Simulation summary

Compound; Space group; Case; Method; Remark; Ionization potential [eV]; experiment
lithium thiogallate (LiGaS2); P3m1; (11-20) surface plane, 15.2 Å film; PBE0@PBE; -; 6.89; -
Mg4ZnO5; Immm; (001) surface, 22.4 Å film; DFT (PBEsol); -; 4.64; -
HgCd2S2Se; P3m1; (11-20) surface, 6.4 Å film; DFT-LDA; -; 5.93; -
wurtzite indium phosphide; -; (10-10) surface plane, 3.6 Å film; RPBE+D3; -; 5.12; InP (phase not stated): ionisation energy 5.69 eV (photothreshold)
GaB2N2As; Cm; (010) surface plane, 9.1 Å film; DFT-LDA; doubtful: the cells may differ in a second way, such as a distortion that only some of them made, so their differences needn't come from the stated change; 5.33; -
PbSnSSe; R3m; (11-20) surface plane, 8.4 Å film; DFT (PBEsol); -; 4.49; -
wurtzite gallium arsenide; P6_3mc; (10-10) surface plane, 10.5 Å film; PBE0@PBE; -; 5.63; GaAs (F-43m): ionisation energy 5.47 eV (vacuum-cleaved surface)
BaSrZr2O6; I-42m; (100) surface, 11.6 Å film; DFT (PBEsol); -; 5.86; -
Ga3AlAs4 (gallium aluminum arsenide); R3m; (11-20) surface plane, 10.0 Å film; HSE06+D3(BJ)-ATM; -; 5.45; -
tungsten dioxide (WO2); -; freestanding sheet; HSE06 hybrid DFT; -; 7.00; -
Ge2BiSbTe5; Cm; (010) surface plane, 12.1 Å film; DFT (PBEsol); -; 4.59; -
InGaN2 (indium gallium nitride); P3m1; (11-20) surface plane, 10.1 Å film; DFT (PBEsol); -; 5.43; -
Li2ScBiS4 (lithium scandium bismuth sulfide); C2/m; (010) surface plane, 9.4 Å film; DFT-LDA; -; 5.13; -
LiNbO3-type lithium tantalate; -; (11-20) surface plane, 10.4 Å film; DFT (PBE); -; 6.66; -
orthorhombic GeS; Pnma; sheet, 2 layers; vdW-DF-cx; -; 5.03; GeS (orthorhombic (GeS-type, Pnma)): ionisation energy 5.7 eV (photoemission)
GeBi2Te4; R-3m; freestanding sheet, 2 layers; r2SCAN meta-GGA; -; 4.99; -
β-silicon nitride; -; (0001) surface plane, 7.3 Å film; DFT (PBEsol); -; 5.82; -
AlBN2; -; (11-20)-oriented film, about 7 Å thick (on the ordered crystal's own axes), with In for the outermost Al; optB88-vdW; -; 4.35; -
Mg2SnZn3S3Se3; P31m; (10-10) surface plane, 12.1 Å film; DFT (PBE); -; 5.02; -
In3NAs2; Imm2; (100) surface plane, 6.0 Å film; WC; -; 5.01; -
B1 magnesium sulfide; -; (001) surface plane, 15.5 Å film; DFT (PBEsol); -; 5.48; -
3R-molybdenum disulfide; R3m; freestanding sheet, 5 layers; r2SCAN+rVV10; doubtful; 5.50; MoS2 (2H monolayer, P63/mmc): ionisation energy 6.02 eV (monolayer, UPS)
ScIn2N3 (scandium indium nitride); Cmc2_1; (100) surface plane, 10.7 Å film; DFT (PBE); -; 5.40; -
In6TeSSe4; Cm; freestanding sheet, 2 layers; r2SCAN+D4; doubtful; 5.70; -
ZrO2; Pca21; (100) surface, 5.2 Å film; HSE06@PBE; -; 8.56; -
In3PSb2; Imm2; (010) surface plane, 6.7 Å film; PBE+D3(BJ); -; 4.79; -
potassium hexafluorobromate (KBrF6); R-3; (11-20) surface plane, 3.8 Å film; DFT-LDA; -; 8.91; -
Cd2HgS2Te; P3m1; (11-20) surface plane, 4.3 Å film; DFT (PBE); -; 5.56; -
GaSBr; Pmmn; freestanding sheet, 1 layer; r2SCAN meta-GGA; -; 6.70; -
In3Se2S; Cm; freestanding sheet, 1 layer; vdW-DF2; -; 6.22; -
Pb5Se4Te; C2/m; (100) surface plane, 12.6 Å film; optB86b-vdW; -; 4.74; -
B1 rubidium chloride; -; (001) surface plane, 16.3 Å film; HSE06@PBE; -; 7.06; -